Computed values

According to LDA, titanium molybdenum nitride (TiMo₂N₃) (P-6m2, #187) (remark: doubtful: it includes the strain energy of another functional's geometry) has a formation energy per atom of -1.19 eV atom⁻¹.
At the PBE level, GeSi2 (C2/m) (+3% uniaxial strain along [100]) shows a first-shell Si bond distance (max.) of 2.466 angstrom and a mean lateral strain ε_lat of -0.611 %.
At the PET-OMAD-S (machine-learned potential) level, Cr3Si-type V₃Ge (ε_[111] = +1%, uniaxial) shows a V/N of 13.0 Å^3/atom. Experimentally, unstrained V3Ge (Pm-3n) has a volume of 13.48 Å³/atom (diffraction).
At the PBEsol level, the Ta-Ru-Ir-Co compound Ta₂Ru₂IrCo₃ (C2/m, #12) (biaxial ε_∥ = -1.5%, (001) plane) shows a first-shell Ru bond distance (max.) of 2.665 angstrom and a strain along the (001) plane normal of 0.849 %.
At the LDA level, β-InSe shows a V/N of 28.4 Å^3/atom.
At the Stillinger-Weber (force field) level, CdZnSSe (P3m1, #156) (under 4 GPa) shows a V/N of 22.4 Å^3/atom.
According to PBEsol, lithium calcium antimonide (LiCaSb) (P4/nmm, #129) (biaxial ε_∥ = +2%, (001) plane) has an a-axis length of 4.570 angstrom, a unit-cell parameter c of 7.135 angstrom, a mass density of 3.762 g/cm³, a mean nearest-neighbour distance of 2.936 angstrom, a minimum first-shell coordination distance d_min of Li of 2.830 angstrom and a first-shell Li bond distance (max.) of 3.255 angstrom.
According to r2SCAN, InCu7O4 (P2/m) (+1.5% biaxial strain in the (100) plane) (remark: doubtful: the gap is so narrow that the bands may be inverted) has an electron effective mass of 0.19 m0.
At the PBEsol level, barium osmium aluminum oxide (Ba₂OsAlO₆) (Fm-3m, #225) (remark: not the ground state) shows a formation energy per atom of -2.37 eV atom⁻¹.
According to LDA, high cristobalite (SiO₂) (ε_[111] = +2.4%, uniaxial) has a V/N of 17.2 Å^3/atom. In the lab, unstrained SiO2 (Fd-3m) shows a volume of 15.04 Å³/atom (diffraction).
According to PBEsol0, Sn₂Zn₂S₃Se (P3m1, #156) has a theoretical band gap E_g of 1.81 eV.
At the PBE+U level, BaGd2B18 (P4/mmm) shows a formation energy per atom of -0.43 eV atom⁻¹.
At the PBE+D3 level, KB2C6 (Amm2) shows a density of states within about 0.2 eV of the Fermi energy of 0.228 states/eV per atom.
According to r2SCAN, Ga₃Al₃N₃As₂P (P31m, #157) (biaxial ε_∥ = -1.2%, (0001) plane) has a density of states within about 0.4 eV of the Fermi energy of 0.096 states/eV per atom, an energy relative to the unstrained structure of 3.167 meV per atom and a ⟨σ_∥⟩ (tension positive) of -2.647 GPa.
At the TPSS level, magnesium copper oxide (MgCuO₂) (R-3m, #166) shows a net magnetization of 0.25 μB/atom.
At the PBEsol level, Ga₂AlBN₄ (Pm, #6) (biaxial ε_∥ = -1%, (001) plane) shows an energy relative to the unstrained structure of 2.933 meV per atom and a ⟨σ_∥⟩ (tension positive) of -4.753 GPa.